Calculated properties

We ran optB88-vdW on HfSSe (space group #156) and found that its volume is 23.9 Å³/atom. We ran r2SCAN+D3(BJ)-ATM on Hf3ZrS5Se3 (space group Cm) (+1% biaxial strain in the (100) plane) and found that its volume is 24.2 Å³/atom. As measured, unstrained Na2GeO3 (Cmc21) has a volume of 13.83 Å³/atom (diffraction). We ran PBEsol on Na2GeO3 (space group Cmc21) (+2.25% biaxial strain in the (001) plane) and found that its volume is 14.4 Å³/atom. We ran PBEsol on MoRuSi (space group #216) and found that its volume is 15.9 Å³/atom. When SnPtSSe3 (space group P3m1) is calculated with r2SCAN+D3(BJ), the volume is 23.1 Å³/atom. We ran PW91 on PbZrO2Se (space group #123) (under 10 GPa pressure) and found that its volume is 17.7 Å³/atom. In experiments on unstrained Si3N4 (P63/m), the volume is 10.42 Å³/atom (diffraction). When willemite-II Si3N4 (space group #220) (uniaxial strain ∥ [111]: -2%) is calculated with GFN1-xTB (tight binding), the volume is 10.3 Å³/atom. We ran PBEsol on Ti2TaCu3 (space group P3m1) (at 15 GPa) and found that its volume is 13.1 Å³/atom. When Co2Ni3Cu2 (space group #8) is calculated with EAM (force field), the volume is 11.2 Å³/atom. We ran PBE on ordered Zr0.25Ti0.75Si (space group #9) (-0.75% isotropic strain within the (001) plane) and found that its volume is 15.5 Å³/atom. When ordered NiP0.5As0.5 (space group #12) (under 2 GPa pressure) is calculated with MACE-MPA-0 (machine-learned potential), the volume is 13.3 Å³/atom. We ran rSCAN on ordered TaAs0.5P0.5 (space group #44) (-2% isotropic strain within the (001) plane) and found that its volume is 16.2 Å³/atom. When ordered PbS0.25Se0.375Te0.375 (space group #25) (uniaxial strain ∥ [001]: +1%) is calculated with SevenNet-l3i5 (machine-learned potential), the volume is 32.1 Å³/atom. When Sn3SiO8 (space group R-3) (-3% biaxial strain in the (10-10) plane) is calculated with PBE, the volume is 10.0 Å³/atom. In experiments on CdGa2Te4 (I-4), the volume is 31.32 Å³/atom (diffraction). We ran PBEsol on defect chalcopyrite CdGa2Te4 (space group #82) and found that its volume is 31.3 Å³/atom. When LaIr3GeSi (space group P-6m2) is calculated with PBE, the volume is 17.6 Å³/atom. As measured, Sn (I41/amd) has a volume of 27.06 Å³/atom (298 K, diffraction). When β-Sn is calculated with r2SCAN, the volume is 27.6 Å³/atom. When SbSc3O6 (space group #146) is calculated with PBEsol, the volume is 12.3 Å³/atom. When AlSi2TaO8 (space group #119) is calculated with SevenNet-l3i5 (machine-learned potential), the volume is 10.0 Å³/atom. We ran CHGNet 0.3.0 (machine-learned potential) on monoclinic AlNbO4 (space group #12) (uniaxial strain ∥ [001]: -0.5%) and found that its volume is 12.2 Å³/atom. We ran MACE-MPA-0 (machine-learned potential) on Ga3P2As (space group #156) and found that its volume is 21.8 Å³/atom. We ran PBE on Zn2ZrGeO6 (space group R3) and found that its volume is 11.1 Å³/atom. We ran PBEsol on Pb2CoZnS4 (space group #123) (under 1 GPa pressure) and found that its volume is 23.6 Å³/atom. When Cr2HfSi2 (space group #57) is calculated with PBE, the volume is 13.9 Å³/atom. Experiment gives TiO2 (P42/mnm) a volume of 10.40 Å³/atom (diffraction). When TiO2 (space group #20) is calculated with rigid-ion Morse (force field), the volume is 23.3 Å³/atom. We ran CHGNet 0.3.0 (machine-learned potential) on PbFe2ZrO6 (space group #146) and found that its volume is 12.6 Å³/atom. We ran MACE-MPA-0 (machine-learned potential) on AlIn5As6 (space group #8) and found that its volume is 28.5 Å³/atom. When DyY (space group #187) (uniaxial strain ∥ [0001]: +0.8%) is calculated with PET-OMat-S (machine-learned potential), the volume is 32.5 Å³/atom. Experiment gives unstrained AlAs (F-43m) a volume of 22.67 Å³/atom (diffraction). When wurtzite AlAs (space group #186) (+2% isotropic strain within the (0001) plane) is calculated with PBE, the volume is 24.3 Å³/atom. We ran PBEsol on NiGeS2 (space group P-3m1) and found that its volume is 15.3 Å³/atom. We ran MEAM (force field) on PtNi3 (space group #12) (uniaxial strain ∥ [010]: +1%) and found that its volume is 12.2 Å³/atom. When CdGeN2 (space group #160) is calculated with PBE, the volume is 14.0 Å³/atom.